DFT results

rhombohedral Cd1 S1 Se1 Zn1 in R3m
functional: r²SCAN+SOC
cell volume per atom: 24.0 A^3/atom

rock-salt BAs
functional: MACE-MPA-0 (machine-learned potential)
cell volume per atom: 12.7 A^3/atom
experimental value: BAs (F-43m): volume = 13.63 Å³/atom (diffraction)

KBiHf2O6 in Pmm2, +3% uniaxial strain along [100]
functional: r²SCAN
remark: doubtful
hole effective mass (harmonic mean over directions): 1.701 mₑ

monoclinic Hf3 Se8 Zr1 in C2/m
functional: PET-OMat-S+D3(BJ) (machine-learned potential)
cell volume per atom: 24.3 A^3/atom

HfTiO4 in Cm, +2% uniaxial strain along [010]
functional: PET-OMat-S (machine-learned potential)
E<sub>strain</sub>: 3.189 meV per atom
uniaxial stress (+ tensile, − compressive): 3.829 GPa

monoclinic Ge3 S1 Se4 Sn2 in Cm, -1% biaxial strain in the (001) plane
functional: GGA-PBEsol
cell volume per atom: 23.0 A^3/atom

cubic Ag1 Bi1 Li2 in F-43m, +0.5% uniaxial strain along [001]
functional: r²SCAN
DOS near E<sub>F</sub> (about ±0.2 eV): 0.020 states/eV per atom
E<sub>strain</sub>: 0.008 meV per atom
uniaxial stress (+ tensile, − compressive): 0.055 GPa

orthorhombic Si1 Ti1 in Cmmm
functional: GGA-PBE
lowest q = 0 optical phonon frequency ν<sub>opt</sub> (minus sign if imaginary): 122.7 cm⁻¹